rock-salt magnesium monoxide, vacancy on the Mg sublattice next to F incorporated on the O sublattice (VMg–FO), charge +1, spin 1, about Cs symmetry, nucleus: O with 5 Mg at 2.12 to 2.23 Å, with the most spin / PBEsol on HSE06 geometries (remark: HSE06, which gave the structure, may spread the hole too far) / isotropic ¹⁷O hyperfine constant A_iso -11.3 MHz / anisotropic part b of the ¹⁷O hyperfine interaction (A∥ = a_iso + 2b) -32.1 MHz / CQ(¹⁷O) -7.42 MHz / N↑ − N↓ in the atom's Voronoi cell 0.485 electrons
amorphous Ga-Zn-O with Ga:Zn = 1:1, O atom (neighbours Ga at 1.83 Å (which has 4 O), Ga at 1.84 Å (4 O), Zn at 1.97 Å (3 O); 3.55 Å from the defect) at an O vacancy with one H 2.8 Å away (charge -1; as H on metal; the missing O was bonded to 2 Ga and 1 Zn; the metals nearest to the vacant site are Ga at 1.5 Å, Zn at 1.9 Å, Ga at 2.1 Å, Zn at 3.3 Å and Ga at 3.4 Å) / HSE06 on r2SCAN geometries (remark: such values missed their lab check; a learned potential made the glass; metals trap two of the electrons) / electric quadrupole coupling constant C_Q of the O-17 nucleus 5.07 MHz / EFG asymmetry parameter η 0.66
the aqueous cleavage of the Si-N bond of Si(CH3)(OH)2-NHSiH3 (a cluster model of SiCN) by HF with HCl, 3 further explicit waters, etchant at 1 mol/L, its parts already together, associative path / LC-ωPBE-D3(BJ)/SMD//B3LYP-D4 (remark: this method missed its lab check; in ωB97M-V/SMD it lies below a neighboring minimum, so is no barrier from that side) / ΔG of TS2 vs. separated reactants (Si–N cleavage, 25 °C) -3.1 kJ/mol
(111) face of bare nickel, ordered monolayer of the alcohol C4H10O (R-OH → RO* + ½ H2, R = butyl) / optB88-vdW on rev-vdW-DF2 geometries (remark: not checked against measurements; a small difference, which magnifies errors) / differential reaction energy per molecule from 3.85 to 4.81 molecules/nm² (negative = favorable) -1.1 eV / differential reaction energy per molecule from 4.81 to 5.50 molecules/nm² (negative = favorable) 0.1 eV
amorphous In-Ga oxide (In:Ga = 1:5), O atom (bonded to 1 In and 2 Ga; 3.43 Å from the defect) at interstitial H (charge +1; as a hydroxyl; nearest metals Ga at 2.3 Å, Ga at 2.5 Å, Ga at 2.5 Å, Ga at 2.7 Å and Ga at 3.2 Å) / DFT-r2SCAN (remark: not checked against measurements; a learned potential made the glass; without the cell's charged background, about 0.2 eV higher per unit of positive charge; with the core hole its sign may differ) / initial-state oxygen 1s core-electron binding energy minus its mean value in the film without defects -0.54 eV / ΔEB(O 1s, initial state) with respect to the same site in the defect-free cell 0.04 eV
Hf₀.₅Zr₀.₅O₂ on SiO₂ (both amorphous), O atom (bonded to 2 Zr at 2.04 to 2.12 Å and 1 Hf at 2.21 Å; 3.5 Å from the defect's centre; 1.3 Å into the amorphous Hf0.5Zr0.5O2 from the interface) at an O vacancy (charge +2; 2.7 Å into the amorphous Hf0.5Zr0.5O2 from the interface) in a stack / r2SCAN ΔSCF on HSE06 geometries (remark: atoms' shifts narrowly missed their lab check; one small model of the interface; includes a wider rearrangement of the stack; atoms move off their sites) / EB(O 1s, with defect) − EB(O 1s, same atom without defect) 1.22 eV
CHCHCHCHCH* dissociation to CHCHCH* + C₂H₂* on NiAl(100)-Al / harmonic transition-state theory on rev-vdW-DF2 (remark: this method missed its lab check on barriers) / log₁₀ of the forward rate constant kf (s⁻¹) at 200 °C 5.9 / log₁₀ of the forward rate constant kf (s⁻¹) at 300 °C 7.3 / log₁₀ of the forward rate constant kf (s⁻¹) at 400 °C 8.2 / log₁₀(k_−1/s⁻¹), reverse step, per site with θ = 1 for each reacting adsorbate, T = 300 °C -0.3
single Rh_Si defect 0.4 Å beneath the Si-terminated ZrSi₂(021) surface, setting with b > a > c, off-site relaxation of Rh / rev-vdW-DF2 (remark: this method missed its lab check on pure metals) / Rh_Si defect formation energy with chemical potentials from solid Rh and solid Si -0.99 eV / segregation energy ΔE_seg referenced to a like site 5.3 Å beneath the surface (negative values favour this site) -1.53 eV
HfO₂(1̄11) (monoclinic), bare then modified, O ⟶ 2 Br at 0.8 nm⁻², recoil ejection of HfBr from the surface, kick along the outward normal to the entire HfBr group with the ligands it shares with neighbours, 6 Hf–O and 1 Br–Hf surface bonds, Hf 2.67 Å beneath the top atom, cell area 1.31 nm², 0 K / DFT-r2SCAN / pre-recoil average Bader net charge of the oxygen atoms bonded to it -1.32 e
amorphous In-Zn oxide (In:Zn = 1:3), O atom (neighbours Zn at 1.87 Å (which has 4 O), Zn at 1.88 Å (4 O), Zn at 1.93 Å (4 O); 2.94 Å from the defect) at an O vacancy (charge 0; the missing O was bonded to 2 In and 1 Zn; nearest metals In at 2.0 Å, In at 2.1 Å, Zn at 2.6 Å, Zn at 2.8 Å and Zn at 3.4 Å) / r2SCAN ΔSCF (remark: not checked against measurements; a learned potential made the glass; it may ionize in a larger cell) / EB(O 1s) − ⟨EB(O 1s, defect-free film)⟩ -0.42 eV
monoclinic zirconium oxide, W incorporated on the Zr sublattice (WZr), charge +1, spin 1/2, about C1 symmetry, nucleus: Zr with 7 O at 2.04 to 2.27 Å, 3.33 Å from the atom with the most spin / DFT-HSE06 (remark: not checked against measurements) / quadrupole interaction constant eQV_zz/h for zirconium-91 -25.0 MHz / EFG asymmetry parameter η 0.42
cubic gallium monophosphide, O incorporated on the P sublattice next to Mg incorporated on the Ga sublattice (OP–MgGa), charge -1, Cs symmetry, local vibrational mode: the 2nd highest of 3 / DFT-r2SCAN / fractional contribution of the defect's oxygen atom to the kinetic energy of the mode 0.89 / squared amplitude of the normalised mass-weighted eigenvector on a Ga atom 1.94 Å from the defect O, larger of 2 such values 0.04 / fraction of the mode's kinetic energy on a Ga atom 1.94 Å from the defect's O atom (smaller fraction of 2 such atoms) 0.04 / angle of the mode eigenvector to a ⟨110⟩ axis at the defect's oxygen atom 1 deg
zinc-blende gallium(III) antimonide (F4̄3m), Sb on the Ga site (SbGa), spin magnetic moments of 0 and 1 μB in charge states +2 and +1, respectively / DFT-r2SCAN (remark: from an extrapolated curve; such barriers missed their lab check, and real ones can be far lower) / classical e⁻ capture barrier (CCD curve crossing, q_initial = +2) 0.16 eV
amorphous mixed oxide of indium, gallium and zinc in the atomic proportions 2:1:3, Zn atom (bonded to 4 O; 2.66 Å from the defect) at interstitial H (charge -1; as H on metal; nearest metals Zn at 1.7 Å, Zn at 1.7 Å, Zn at 2.6 Å, Zn at 2.7 Å and Zn at 3.0 Å) / DFT-r2SCAN (remark: not checked against measurements; a learned potential made the glass; usually not the lowest form at this charge; includes a lasting rearrangement of the glass; without the cell's charged background, about 0.2 eV higher per unit of positive charge; with the core hole its sign may differ) / initial-state zinc 1s core-electron binding energy minus its mean value in the film without defects -0.38 eV / ΔEB(Zn 1s, initial state) with respect to the same site in the defect-free cell 0.09 eV
gold dialuminide (Fm3̄m), fluorite structure, (111)[112̄] shear, other stress components relaxed / DFT-r2SCAN / minimum eigenvalue of the acoustic tensor at 14% shear strain 15.2 GPa / minimum eigenvalue of the acoustic tensor at 17.5% shear strain 12.4 GPa
gaseous Ru(CH2CHCH2)(CH3)(cod), cod: 1,5-cyclooctadiene / ωB97X-D3(BJ) / total dipole moment 1.07 D
CH₃CH₂OH* → CH₃CH₂O* + H* on Mo(110) precovered with 10.7 O/nm², in-plane cell area 1.12 nm² / rev-vdW-DF2 (remark: this method missed its lab check on clean surfaces' barriers; the layer has a lower arrangement that the search missed; any barrier to entering the layer is left out) / transition-state level on the energy profile, with the gas-phase reactant as zero -0.49 eV
amorphous In-Ga oxide (In:Ga = 1:1), O atom (neighbours Ga at 1.82 Å (which has 4 O), Ga at 2.01 Å (5 O), In at 2.16 Å (6 O), In at 2.20 Å (7 O)), defect-free, quenched sample 8, 1 eV broadening, energy scale calibrated to ZnO's measured peak / LAK with a full core hole on r2SCAN geometries (remark: such values missed their lab check; a learned potential made the glass) / O K-edge onset energy (σ = 0.25 Mb) 532.68 eV / centre of gravity of the oxygen K-edge X-ray absorption spectrum over 528–548 eV 538.95 eV / location of the 1st of 2 maxima in the O K-edge absorption cross-section 534.4 eV / E_peak (O K-edge XAS, 2nd of 2 peaks) 538.4 eV
hydroxylated α-Al₂O₃(0001), with 15.3 bridging OH per nm², reaction O-H* + GeH4 → O-GeH3* + H2 (first ligand exchange), in-plane supercell area of 1.37 nm² / r2SCAN+rVV10 (remark: not checked against measurements) / E_ads before reaction (negative = bound) -0.28 eV / reaction energy after byproduct desorption, relative to the separated reactants 0.04 eV / energy of reaction ΔEr at the most favourable site studied (reactants and products both separated) -0.18 eV / reaction energy ΔE from non-interacting reactants to adsorbed products, desorption not included -0.06 eV / energy of desorption of the volatile reaction product 0.09 eV
LiNbO3-type lithium metatantalate, Mn incorporated on the Ta sublattice (MnTa) / r2SCAN with HSE06 band edges (remark: this method missed its lab check on levels) / zero-phonon line for hole capture in charge state -2 3.39 eV / reorganisation energy λ for hole capture by a centre of charge -2 1.15 eV / mean energy of the phonons coupled to hole capture by a centre of charge -2 78 meV / lower-bound Huang-Rhys factor for capture of a hole by the defect with charge -2 14.6 / ΔEb (classical, nonradiative hole capture, q = -2) 1.09 eV / emission linewidth at room temperature for hole capture by the -2 charge state 0.74 eV
adsorbed SiH₂Cl₂ → adsorbed SiH₂Cl + adsorbed Cl on Co/Si-terminated CoSi(100) bearing 1.3 iPr-amd ligands per nm², 1.56 nm² cell, iPr-amd: N,N'-diisopropylacetamidinate / optB88-vdW//rev-vdW-DF2 (remark: the same calculation in rev-vdW-DF2 missed its lab check on clean surfaces' barriers; it may split as it lands; the barrier may be too high, as the path starts above the reactants' lowest state) / forward barrier Ea,fwd, referenced to the adsorbed reactant 0.64 eV
ordered Mg₀.₅Zn₀.₅Se (P4̄m2), Bi incorporated on the Se sublattice (BiSe), chemically ordered alloy, elemental reservoirs (Δμi = 0 for all species) / r2SCAN+rVV10 with HSE06 band edges (remark: not checked against measurements) / formation energy for EF in the middle of the band gap 3.57 eV / lowest-formation-energy charge state at midgap 0.00 e
diamond cubic elemental silicon, Sn at a substitutional site next to Se at a substitutional site (SnSi–SeSi), charge +1, spin 1/2, about C3v symmetry, nucleus: Si with 3 Si at 2.34 Å and 1 Se at 2.51 Å, with the most spin, mean of 3 alike / PBEsol on HSE06 geometries (remark: probably depends on the cell's size; the isotropic part lacks core polarization) / ²⁹Si Fermi contact term -17.0 MHz / ²⁹Si anisotropic hyperfine parameter b (with A∥ = a + 2b) -11.2 MHz
reaction Co(tmeda)* → Co(CH3N(CH2)CH2CH2N(CH3)CH3)* + H* on Al/Co-terminated CoAl(110) precovered with 5.5 AlCl per nm², 0.91 nm² cell, tmeda: tetramethylethylenediamine / rev-vdW-DF2 (remark: this method puts whole depositions too far uphill; an adsorbed state may be short-lived) / reaction energy relative to isolated adsorbed species, without coadsorbate interactions -0.07 eV
HNMe2 adsorbed on fluorinated wurtzite ZnO(0001), with 5.6 bridging F per nm², non-dissociative adsorption, θ = 0.92 nm⁻² / r2SCAN+rVV10 (remark: not checked against measurements; the slab has an unscreened polarization field; a bond of the surface opens) / adsorption energy (negative if bound) -1.68 eV
Fe (Im-3m), cleavage through a sheet of interstitial H in the (110) plane, 4.55 H per nm² or 1 per 4 primitive cells of the plane, neutral cell, cut between atomic planes 1.97 Å apart, with H on the relaxed surface after cleaving / DFT-PBEsol / E_vac − EF (of the face with H) 5.0 eV
amorphous In-Ga-Zn oxide (In:Ga:Zn = 1:1:4), Zn atom (bonded to 4 O; 2.53 Å from the defect) at interstitial H (charge -1; as a hydroxyl; nearest metals Zn at 2.3 Å, Zn at 2.5 Å, Zn at 2.5 Å, Zn at 2.6 Å and Ga at 2.9 Å) / DFT-r2SCAN (remark: not checked against measurements; a learned potential made the glass; it may ionize in a larger cell; metals trap two of the electrons, and in HSE06 such forms are almost never as stable as charge +1; includes a lasting rearrangement of the glass; without the cell's charged background, about 0.2 eV higher per unit of positive charge; with the core hole its sign may differ) / initial-state zinc 1s core-electron binding energy minus its mean value in the film without defects 0.39 eV / ΔEB(Zn 1s, initial state) with respect to the same site in the defect-free cell 0.04 eV
α-cristobalite SiO₂(101) at a hydroxyl coverage of 4.9 nm⁻² (one OH per silanol Si), reaction O-Si(SiCl3)Cl2* + H2O → O-SiCl2(OH)* + SiHCl3 (co-reactant's ligand exchange; following O-H* + Si2Cl6 → O-Si(SiCl3)Cl2* + HCl; the grafted Si is bonded to one O of the surface; SiCl3 = trichlorosilyl), in-plane supercell area of 1.63 nm² / rev-vdW-DF2//r2SCAN+rVV10 (remark: not checked against measurements; other bonds change too) / reaction energy after byproduct desorption, relative to the separated reactants -0.72 eV / reaction energy ΔE from non-interacting reactants to adsorbed products, desorption not included -1.19 eV / energy of desorption of the volatile reaction product 0.47 eV
clean (111) facet of bixbyite-structured In₂O₃, Cl atom (bonded to 2 In of the surface) of reacted Cl2 (split into Cl (on O) and Cl (on In)), areal coverage of 0.56 per square nanometer / r2SCAN+rVV10 (remark: other products may be lower) / minimum Cl–In bond distance to the substrate 2.63 angstrom / maximum bond length r_max(Cl–In_surf) 2.76 angstrom / vertical position with respect to the top non-H surface atom prior to adsorption 0.8 angstrom
V_O in a-InGaZnO₄ (cooling rate 3 K/ps), averaged over sites / DFT-HSE06 (remark: a learned potential made the glass; not checked against measurements; the RPA puts such levels lower in energy; leaves out sites that trap nothing, so probably too deep for the whole film; some of its traps are shallow in r2SCAN, and may ionise in a larger cell) / (+2/0) thermodynamic transition level below the conduction band edge -0.18 eV / energy separation EC − ET for the +2/0 transition, each charge state having made any downhill hop -0.26 eV
metallic rhodium(1 1 0) slab (Fm3̄m), no reconstruction / r2SCAN+rVV10 on rescaled PBEsol geometries (remark: not checked against measurements) / E_vac − EF 4.6 eV [expt.: work function 4.8 eV ((110) face)]
amorphous In-Zn-O with In:Zn = 1:2, O atom (neighbours In at 2.07 Å (which has 5 O), In at 2.16 Å (5 O), In at 2.19 Å (6 O)), defect-free, melt-quenched sample 6, broadened by 1 eV, energy scale aligned to the experimental peak of ZnO / r2SCAN with half a core hole (remark: not checked against measurements; a learned potential made the glass) / X-ray absorption cross-section σ at O K-edge peak 1 of 2 1.05 Mb / X-ray absorption cross-section σ at the 2nd of 2 O K-edge peaks 1.00 Mb